Calculated properties

## Cs$_3$Ni$_2$I$_7$ [I4/mmm]
r2SCAN+rVV10 results
magnetic moment: 0.0 μB per atom

## HfH [P6$_3$/mmc]
r2SCAN results
magnetic moment: 0.0 μB per atom

## TiCoRhSn [F-43m]
r2SCAN results
largest local moment: 1.65 μB
saturation magnetization: 0.39 T
abs((N_↑ − N_↓)/(N_↑ + N_↓)) at E$_F$: 100 %
magnetic energy difference ΔE = E$_{other}$ − E$_{FM}$ (lowest-energy other order): 25.4 meV per magnetic atom

## cubic perovskite CsYbF$_3$
r2SCAN+rVV10 results
formation energy: -3.6 eV/atom

## LuZnAlGe$_2$ [P3m1]
r2SCAN results
volume: 20 Å3/atom

## NaHSO$_4$ [Cc]
DD-r2SCANH results
calculated band gap: 10.9 eV

## Gd3FeO6 [Cmc21]
r2SCAN+U results
remark: the magnetic order is undecided
magnetic moment: 0.2 μB per atom

## (POBr$_3$)$_2$(Br$_2$) [P$\bar{1}$]
r2SCAN+D4 results
ρ: 3.15 g/cm^3

## NaYCr2N4 [I-4]
r2SCAN+rVV10 results
largest local moment: 1.75 μB
saturation magnetization: 0.46 T
abs((N_↑ − N_↓)/(N_↑ + N_↓)) at E$_F$: 100 %
magnetic energy difference ΔE = E$_{other}$ − E$_{FM}$ (lowest-energy other order): 53 meV per magnetic atom

## La$_3$HfGe$_2$As$_3$ [P6$_3$/mcm]
r2SCAN results
volume: 24 Å3/atom

## La$_2$O$_2$(O$_2$) [C2/m]
r2SCAN results
magnetic moment: 0.0 μB per atom

## CuFe(BO$_3$)$_2$ [R$\bar{3}$]
r2SCAN+U results
formation energy: -1.9 eV/atom

## RbScTe2 [P-3m1]
r2SCAN+rVV10 results
ρ: 4.73 g/cm^3
E$_{hull}$ (compound itself excluded from the hull): 15 meV atom⁻¹
cohesive energy E$_c$: 3.97 eV/atom

## BaPr$_2$PdO$_5$ [P4/mbm]
PBE results
volume: 16 Å3/atom
lab value: volume 15.03 Å³/atom (diffraction)

## WTcCl6 [P-31m]
r2SCAN+U+rVV10 results
largest local moment: 1.87 μB
saturation magnetization: 0.00 T
magnetic energy difference ΔE = E$_{other}$ − E$_{FM}$ (lowest-energy other order): -55 meV per magnetic atom

## RaBiO$_2$I [Cmcm]
r2SCAN+rVV10 results
formation energy: -2.0 eV/atom

## CaAl$_2$Se$_4$ [R$\bar{3}$m]
r2SCAN+rVV10 results
formation energy: -1.3 eV/atom

## GdPdAl [Pnma]
r2SCAN results
volume: 20 Å3/atom

## BaNdCr$_2$O$_6$ [P4/mmm]
PBE results
remark: 4f moments left out
largest local moment: 1.84 μB
saturation magnetization: 0.00 T
abs((N_↑ − N_↓)/(N_↑ + N_↓)) at E$_F$: 0.0 %
magnetic energy difference ΔE = E$_{other}$ − E$_{FM}$ (lowest-energy other order): -99 meV per magnetic atom

## NaLiBe$_3$O$_4$ [P$\bar{6}$m2]
r2SCAN+rVV10 results
formation energy: -2.4 eV/atom

## RbLiBa2SCl4 [I4/mcm]
r2SCAN results
volume: 29 Å3/atom

## MnO [I-4m2]
r2SCAN+rVV10 results
ρ: 4.67 g/cm^3
E$_{hull}$ (compound itself excluded from the hull): -77 meV atom⁻¹
cohesive energy E$_c$: 5.09 eV/atom
lab value: MnO (Fm-3m): cohesive energy 918.8 kJ/mol (atomization enthalpy from thermochemical formation enthalpies); MnO (manganosite, Fm-3m): density 5.365 g/cm³ (from cell volume)

## CuScTe2 [C2/m]
r2SCAN results
formation energy: -0.9 eV/atom

## Eu(OH)I$_2$ [P2$_1$/m]
r2SCAN results
volume: 27 Å3/atom